GLLB-SC run on zinc silicon nitride (ZnSiN2) in R-3m, no. 166, [0001], [11-20] shear strain component = +5.4% finished: average electron effective mass = 0.40 mₑ
GFN1-xTB (tight binding) run on GaN in P63/mmc finished: atomic volume = 11.3 Å³/atom; vs expt.: GaN (P63mc): volume 11.52 Å³/atom (diffraction)
revTPSS run on Co2InNi in Cmmm, no. 65 finished: magnetic moment = 0.75 μB per atom
DFT (LDA) run on In2GaAlSb4 in P3m1 (remark: doubtful) finished: DOS within ~0.2 eV of EF = 0.029 states/eV per atom
vdW-DF-cx run on BiInO2S in I4mm, no. 107 finished: atomic volume = 16.9 Å³/atom
DFT (PBE) run on Cu6InSn in P4/mmm, no. 123 finished: atomic volume = 14.5 Å³/atom
SevenNet-l3i5 (machine-learned potential) run on CsNaSnF6 in P3m1, no. 156 finished: stiffness matrix element C11 = 32.76 GPa, stiffness matrix element C12 = 4.25 GPa, stiffness matrix element C13 = 6.10 GPa, stiffness matrix element C33 = 29.95 GPa, stiffness matrix element C44 = -3.97 GPa
HSE06@PBE run on GaAlN2 in P3m1, no. 156, ε_[1-100] = +1.5%, uniaxial finished: calculated bandgap = 4.11 eV
DFT (LDA) run on cubic calcium tin oxide, in the PbSnO3 lattice finished: calculated minimum direct band gap = 1.885 eV
DFT (PBEsol) run on stannic oxide (SnO2) in P4_2/nmc, no. 137 finished: lowest zone-center optical phonon frequency (negative if imaginary) = -30.47 cm-1
PBE+U run on Gd3Ni13C2 in P6/mmm, no. 191 finished: largest atomic spin magnetic moment = 6.930 Bohr magnetons
DFT (r2SCAN) run on Mg2PI in R3m, no. 160 (remark: doubtful) finished: hole effective mass (harmonic mean over directions) = 0.513 mₑ
PW91 run on VSe in Fm-3m, started as R-3m (remark: not the ground state; doubtful: it includes the strain energy of another functional's geometry) finished: energy relative to the rock-salt phase = -0.97 meV atom⁻¹
PET-OMAD-S (machine-learned potential) run on InGaAsSb in Pmm2, +1.5% biaxial strain in the (001) plane finished: lowest zone-center optical phonon frequency (negative if imaginary) = 49.96 cm-1
PBE+D3(BJ) run on 1T-hafnium diselenide, +2% biaxial strain parallel to (0001) finished: calculated bandgap = 0.32 eV; vs expt.: unstrained HfSe2 (P-3m1): band gap 1.1 eV
DFT (PBEsol) run on CsNaF2 in R-3m, no. 166 finished: ΔHf = -2.57 eV/atom
DFT (LDA) run on Ga3Al2P4As in Cm, no. 8, ε_[001] = +3%, uniaxial finished: hole effective mass (harmonic mean over directions) = 0.229 mₑ
DFT (PBE) run on YCu2Lu in Fm-3m, no. 225 finished: DOS within ~0.2 eV of EF = 0.535 states/eV per atom, average Fermi velocity = 5.206 10⁵ m/s, shear modulus (VRH average) = 36.65 GPa, Hill-averaged Young's modulus = 94.47 GPa, stiffness matrix element C11 = 122.2 GPa, stiffness matrix element C12 = 50.70 GPa
DFT (r2SCAN) run on Ti2Fe4SnC in P4/mmm, -3.6% biaxial strain in the (100) plane finished: total density of states (TDOS) at EF = 0.058 states/eV per atom, strain energy = 42.00 meV atom⁻¹, avg. in-plane stress (+ = tension) = -17.41 GPa
DFT (PBEsol) run on fluorite CdF2 in Fm-3m, at 12 GPa finished: atomic volume = 12.0 Å³/atom; vs expt.: CdF2 (Fm-3m) at ambient pressure: volume 13.03 Å³/atom (diffraction)
DFT (LDA) run on TaNbO5 in Immm, no. 71, P = 3 GPa finished: calculated minimum direct band gap = 1.961 eV
PET-MAD-S 1.6 (machine-learned potential) run on W3Re in P2/m, no. 10, +2% biaxial strain parallel to (001) finished: atomic volume = 16.0 Å³/atom
DFT (PBE) run on Ir3NiGe2Si2 in Pm finished: atomic volume = 14.8 Å³/atom
DFT (PBEsol) run on TaV4N5 in R-3m, no. 166, P = 8 GPa finished: unit-cell parameter a = 2.906 angstrom, unit-cell edge length c = 35.60 angstrom, D_calc = 8.699 g/cc, ⟨dNN⟩ = 2.043 angstrom, mean distance d_avg of the 6 nearest atoms from the V site = 2.033 angstrom
DFT (r2SCAN) run on Sn5Ge3 in Cm, no. 8, Cm chemical order, 62% hetero-pairs finished: D_calc = 5.544 g/cc, ⟨dNN⟩ = 2.618 angstrom, unit-cell parameter a = 16.38 angstrom, cell length b = 4.396 angstrom, unit-cell edge length c = 7.621 angstrom, ∠(a, c) of the conventional cell = 117.6 deg
MEAM (force field) run on Fe7Co in Cmmm, no. 65, [010], [001] shear strain component = +2.4% finished: strain energy = 0.774 meV atom⁻¹, shear stress τ = 0.882 GPa
PET-OMat-S (machine-learned potential) run on ZrTiSe4, ultrathin sheet (remark: without LO-TO splitting) finished: maximum zone-center phonon frequency (no LO-TO splitting) = 275 cm-1
PET-MAD-S 1.6 (machine-learned potential) run on MgAg2 in Fd-3m, no. 227 finished: longitudinal sound speed in the polycrystalline material = 3.896 km/s, transverse sound velocity vt of the polycrystalline aggregate = 1.863 km/s, Debye temperature derived from elastic moduli = 232.1 K
DFT (PBEsol) run on CsHgBr3 in Pm-3m finished: unit-cell parameter a = 5.547 angstrom, D_calc = 5.578 g/cc, ⟨dNN⟩ = 3.003 angstrom, smallest separation between any mercury atom and another atom = 2.773 angstrom; vs expt.: a = 5.77 Å (perovskite)
CHGNet 0.3.0 (machine-learned potential) run on VMoN2 in P-3m1, -3% biaxial strain in the (0001) plane finished: atomic volume = 9.1 Å³/atom
MACE-MPA-0 (machine-learned potential) run on CoPt2Cu in Pmmm, no. 47 finished: bulk modulus B0 = 209 GPa
DFT (PBE) run on SiSn in Pm-3m, no. 221 finished: atomic volume = 21.5 Å³/atom